Calculated properties

compound; space group; case; method; calculated band gap [eV]; experiment
cubic K₃Sb(1 1 0) slab; Fm3̄m; 8.9 Å film; DFT (PBE); 0.15; K3Sb (cubic, Fm-3m): band gap = 1.4 eV (p-type)
NbMo2S6; Cm; -; GFN1-xTB (tight binding); 0.00; -
Co; -; (0001) film, about 8 Å thick, with Cu for the outermost Co; r2SCAN meta-GGA; 0.00; -
Al2SiO5; Cmcm; (001) surface, 13.6 Å film; DFT (PBE); 4.98; bulk Al2SiO5 (Pnma): band gap = 9.1 eV (single crystal, XPS valence edge plus core-level electron energy loss onset)
HfZrO4; Pmmn; (010) surface, 5.4 Å film; HSE06@PBE; 4.39; -
MgGeO₃ ilmenite; -; -; PBE0@PBE; 6.51; MgGeO3 (Pbca): optical gap = 5.68 eV (polycrystal, 295 K, diffuse reflectance)
orthorhombic GeS; Pnma; sheet, 4 layers; rev-vdW-DF2; 1.27; GeS (Pnma): band gap = 1.6 eV (nanostructure, 60 layers, absorption edge)
Mg6SSe2Te3; Cm; -; PBE+D3(BJ); 1.99; -